Simulation summary

smithsonite (ZnCO3) [R-3c, No. 167] by G0W0 from r2SCAN -> smallest direct quasiparticle gap from G0W0 on top of r2SCAN 7.90 eV, ΔEg (direct minus fundamental, G0W0 from r²SCAN) 0.97 eV
RhGe3P3 [Cm, No. 8], start: r²SCAN by G0W0 from r2SCAN -> smallest direct quasiparticle gap from G0W0 on top of r2SCAN 1.51 eV, ΔEg (direct minus fundamental, G0W0 from r²SCAN) 0.18 eV
La3SbSe3 [R3c, No. 161], start: r²SCAN by G0W0 from r2SCAN -> smallest direct quasiparticle gap from G0W0 on top of r2SCAN 1.22 eV, ΔEg (direct minus fundamental, G0W0 from r²SCAN) 0.00 eV
RbSm2Ag3Se5 [Cmcm, No. 63] by G0W0 from r2SCAN (remark: 4f levels left out) -> smallest direct quasiparticle gap from G0W0 on top of r2SCAN 2.15 eV, ΔEg (direct minus fundamental, G0W0 from r²SCAN) 0.00 eV
NaSr2TcO6 [P21/c, No. 14] by G0W0 from r2SCAN -> smallest direct quasiparticle gap from G0W0 on top of r2SCAN 3.10 eV, ΔEg (direct minus fundamental, G0W0 from r²SCAN) 0.08 eV
RbYMg2Se4 [R-3m, No. 166] by G0W0 from r2SCAN -> smallest direct quasiparticle gap from G0W0 on top of r2SCAN 4.06 eV, ΔEg (direct minus fundamental, G0W0 from r²SCAN) 0.17 eV
B2 CsAu, start: r²SCAN by G0W0 from r2SCAN -> smallest direct quasiparticle gap from G0W0 on top of r2SCAN 3.09 eV, ΔEg (direct minus fundamental, G0W0 from r²SCAN) 0.67 eV
Nd4N2Se3 [C2/c, No. 15] by G0W0 from r2SCAN (remark: 4f levels left out) -> smallest direct quasiparticle gap from G0W0 on top of r2SCAN 2.51 eV, ΔEg (direct minus fundamental, G0W0 from r²SCAN) 0.02 eV
Na2C2 [P42/mnm, No. 136], start: r²SCAN by G0W0 from r2SCAN -> smallest direct quasiparticle gap from G0W0 on top of r2SCAN 7.51 eV, ΔEg (direct minus fundamental, G0W0 from r²SCAN) 0.43 eV
BeHCl [Cmc21, No. 36], start: r²SCAN by G0W0 from r2SCAN -> smallest direct quasiparticle gap from G0W0 on top of r2SCAN 8.93 eV, ΔEg (direct minus fundamental, G0W0 from r²SCAN) 0.21 eV
BaHf2O5 [Cmmm, No. 65] by G0W0 from r2SCAN -> smallest direct quasiparticle gap from G0W0 on top of r2SCAN 5.61 eV, ΔEg (direct minus fundamental, G0W0 from r²SCAN) 0.28 eV
CdS2O7 [P21/c, No. 14], start: r²SCAN by G0W0 from r2SCAN -> smallest direct quasiparticle gap from G0W0 on top of r2SCAN 8.04 eV, ΔEg (direct minus fundamental, G0W0 from r²SCAN) 0.00 eV
KSrCl3 [R3c, No. 161] by G0W0 from r2SCAN -> smallest direct quasiparticle gap from G0W0 on top of r2SCAN 8.55 eV, ΔEg (direct minus fundamental, G0W0 from r²SCAN) 0.00 eV
K2CuSb [Cmcm], start: r²SCAN by G0W0 from r2SCAN -> smallest direct quasiparticle gap from G0W0 on top of r2SCAN 2.08 eV, ΔEg (direct minus fundamental, G0W0 from r²SCAN) 0.19 eV
TaOF3 [P21, No. 4], start: r²SCAN by G0W0 from r2SCAN -> smallest direct quasiparticle gap from G0W0 on top of r2SCAN 7.38 eV, ΔEg (direct minus fundamental, G0W0 from r²SCAN) 0.11 eV
SnBrF [P4/nmm, No. 129] by G0W0 from r2SCAN -> smallest direct quasiparticle gap from G0W0 on top of r2SCAN 3.64 eV, ΔEg (direct minus fundamental, G0W0 from r²SCAN) 0.25 eV
BaSnS2 [P21/c], start: r²SCAN by G0W0 from r2SCAN -> smallest direct quasiparticle gap from G0W0 on top of r2SCAN 2.94 eV, ΔEg (direct minus fundamental, G0W0 from r²SCAN) 0.14 eV; vs lab value: band gap 2.4 eV (monoclinic)
KHCO3 [P-1, No. 2], start: r²SCAN by G0W0 from r2SCAN -> smallest direct quasiparticle gap from G0W0 on top of r2SCAN 9.26 eV, ΔEg (direct minus fundamental, G0W0 from r²SCAN) 0.26 eV
Cs2AsF5 [Cm, No. 8] by G0W0 from r2SCAN -> smallest direct quasiparticle gap from G0W0 on top of r2SCAN 8.10 eV, ΔEg (direct minus fundamental, G0W0 from r²SCAN) 0.14 eV
BePO3F [R3], start: r²SCAN by G0W0 from r2SCAN -> smallest direct quasiparticle gap from G0W0 on top of r2SCAN 10.83 eV, ΔEg (direct minus fundamental, G0W0 from r²SCAN) 0.17 eV
Mg2AsI [R-3m, No. 166] by G0W0 from r2SCAN -> smallest direct quasiparticle gap from G0W0 on top of r2SCAN 2.53 eV, ΔEg (direct minus fundamental, G0W0 from r²SCAN) 0.72 eV
RbSrF3 [R-3, No. 148] by G0W0 from r2SCAN -> smallest direct quasiparticle gap from G0W0 on top of r2SCAN 10.12 eV, ΔEg (direct minus fundamental, G0W0 from r²SCAN) 0.03 eV
ordered Hf0.5Zr0.5Br2 [Pmn21, No. 31], start: r²SCAN by G0W0 from r2SCAN -> smallest direct quasiparticle gap from G0W0 on top of r2SCAN 1.19 eV, ΔEg (direct minus fundamental, G0W0 from r²SCAN) 0.00 eV
SrIn2S4 [Cmcm, No. 63], start: r²SCAN by G0W0 from r2SCAN -> smallest direct quasiparticle gap from G0W0 on top of r2SCAN 2.10 eV, ΔEg (direct minus fundamental, G0W0 from r²SCAN) 0.08 eV
α-quartz SiO2 by G0W0 from r2SCAN -> smallest direct quasiparticle gap from G0W0 on top of r2SCAN 10.06 eV, ΔEg (direct minus fundamental, G0W0 from r²SCAN) 0.31 eV; vs lab value: SiO2 (P42/mnm): optical gap 8.75 eV (single crystal, 290 K, optical absorption threshold)
RaPbBr4 [R-3m], start: r²SCAN by G0W0 from r2SCAN -> smallest direct quasiparticle gap from G0W0 on top of r2SCAN 5.63 eV, ΔEg (direct minus fundamental, G0W0 from r²SCAN) 0.15 eV
Ca3AsCl3 [Pm-3m, No. 221] by G0W0 from r2SCAN -> smallest direct quasiparticle gap from G0W0 on top of r2SCAN 3.91 eV, ΔEg (direct minus fundamental, G0W0 from r²SCAN) 0.00 eV
beta-Ca2SiO4 [P21/c] by G0W0 from r2SCAN -> smallest direct quasiparticle gap from G0W0 on top of r2SCAN 7.84 eV, ΔEg (direct minus fundamental, G0W0 from r²SCAN) 0.00 eV
Cs2AgVS4 [Fddd], start: r²SCAN by G0W0 from r2SCAN -> smallest direct quasiparticle gap from G0W0 on top of r2SCAN 3.11 eV, ΔEg (direct minus fundamental, G0W0 from r²SCAN) 0.16 eV
Ta3Rh2IrSn3 [Imm2, No. 44], start: r²SCAN by G0W0 from r2SCAN -> smallest direct quasiparticle gap from G0W0 on top of r2SCAN 1.62 eV, ΔEg (direct minus fundamental, G0W0 from r²SCAN) 0.27 eV
Ag2PS3 [P-1, No. 2], start: r²SCAN by G0W0 from r2SCAN -> smallest direct quasiparticle gap from G0W0 on top of r2SCAN 3.08 eV, ΔEg (direct minus fundamental, G0W0 from r²SCAN) 0.10 eV
Al3BN4 [I-42m, No. 121] by G0W0 from r2SCAN -> smallest direct quasiparticle gap from G0W0 on top of r2SCAN 4.98 eV, ΔEg (direct minus fundamental, G0W0 from r²SCAN) 0.00 eV